Simulation summary

Crystal	Space group	System	Functional	Remark	Result	experiment
trigonal SnSSe	P3m1, no. 156	lattice fixed to that of GeSSe	PBE+D3(BJ)	doubtful	single-crystal elastic constant C11 184.2 GPa	-
orthorhombic Ni3Fe5	Cmm2, no. 35	at 12 GPa	LDA	-	magnetic moment per atom 1.7 μB/atom	Fe0.625Ni0.375 (alloy) at ambient pressure: saturation moment per atom 1.914 μB (2 K, mean moment, mainly fcc)
orthorhombic ScGe	Cmcm, no. 63	-	PBEsol	doubtful: it includes the strain energy of another functional's geometry	ΔH_f -0.9 eV atom⁻¹	-
orthorhombic Cr3Hf2ZrN6	Amm2, no. 38	-	WC	-	density of states within about 0.4 eV of the Fermi energy 0.312 states/eV per atom; spin polarisation in the vicinity of the Fermi level 6.46 %; largest single-site spin moment (m_max) 2.658 μ_B	-
ZrSiO4	I41/amd	-4.5% uniaxial strain along [110]	PBE	-	volume per atom 11 A^3/atom	unstrained ZrSiO4 (I41/amd): volume 10.95 Å³/atom (diffraction)
orthorhombic NaLiCo2O4	Pmm2, no. 25	uniaxially strained by -0.8% along [001]	PBEsol	-	energy relative to the unstrained structure 0.189 meV per atom; σ (uniaxial, tension positive) -0.359 GPa	-
orthorhombic MnFeNi2	Pmmm, no. 47	-	PBE	-	volume per atom 12 A^3/atom	-
monoclinic CoPt2NiSi4	Pm, no. 6	at 6 GPa	PBEsol	-	volume per atom 13 A^3/atom	-
tetragonal Si2CO2	I-4m2, no. 119	-	PBE+D3(BJ)	doubtful	directionally averaged hole effective mass (harmonic mean) 1.013 m_0; shear modulus (VRH average) 58.83 GPa; Young's modulus (Voigt–Reuss–Hill average) 139.5 GPa; single-crystal elastic constant C44 23.65 GPa; VRH Poisson's ratio 0.186	-
rhombohedral ZnPtAs2	R3m, no. 160	-	optB88-vdW	-	volume per atom 23 A^3/atom	-
tetragonal YPt2InBi	P4/nmm, no. 129	-	PET-MAD-S 1.6 (machine-learned potential)	doubtful: it relaxed to a cell whose proportions differ from the given one's by over 8%	lowest Γ-point phonon frequency excluding acoustic modes (imaginary reported as negative) -36.14 cm⁻¹	-
tetragonal LaFeSi	P4/nmm, no. 129	uniaxially strained by -1.5% along [001]	PBEsol	-	density of states within about 0.2 eV of the Fermi energy 0.872 states/eV per atom; energy relative to the unstrained structure 0.840 meV per atom; σ (uniaxial, tension positive) -0.964 GPa	-